DFT results

At the PBE level, Sr3Al2Si2 (Immm) shows a mean atomic volume of 28 Å^3/atom. Experiment gives it a volume of 26.64 Å³/atom (diffraction).

At the PBE level, RbCaBi (P4/nmm) shows a mean atomic volume of 44 Å^3/atom.

According to r2SCAN, Sr2FeRhO6 (I4/mmm) has a ρ of 6.04 g/cm3, a signed distance to the hull of all other phases (positive above) of 17 meV/atom, a cohesive energy of 5.13 eV per atom and a density of states at the Fermi level of 0.25 per eV per atom.

At the r2SCAN level, RbGeCl3 (rubidium germanium trichloride) (R3c) shows a mean atomic volume of 31 Å^3/atom. Measurements on RbGeCl3 (P21/m) find a volume of 30.86 Å³/atom (diffraction).

According to HSE06, KNaAl2H8 (R-3) has a computed energy gap of 6.1 eV.

At the r2SCAN+rVV10 level, Rb2MgNiCl6 (P4/mmm) shows a magnetization M of 0.0 μ_B/atom.

According to PBE, LaAuCd (P-62m) has a formation energy from the elements of -0.7 eV per atom.

According to vdW-DF3-opt2, KPdO (Cmme) (remark: the magnetic order is undecided) has a largest local moment of 0.07 Bohr magnetons, a saturation magnetic polarisation Js of 0.04 T, an absolute spin polarisation at the Fermi level of 39 % and an energy advantage of parallel spin alignment over the best alternative arrangement of 2 meV per magnetic atom.

According to r2SCAN, Lu2FeIr3 (P63/mmc) has a mean atomic volume of 17 Å^3/atom.

According to r2SCAN+rVV10, K2LuTe2Cl (P63/mmc) has a mean atomic volume of 33 Å^3/atom.

According to HSE06, RbNaPbSe2 (I-4m2) has a computed Eg^dir of 1.34 eV.

At the r2SCANh level, CaLu2HfO6 (P21) shows a computed Eg^dir of 4.42 eV, a computed fundamental gap including spin–orbit effects of 4.21 eV, a ρ of 8.88 g/cm3 and a signed distance to the hull of all other phases (positive above) of 104 meV/atom.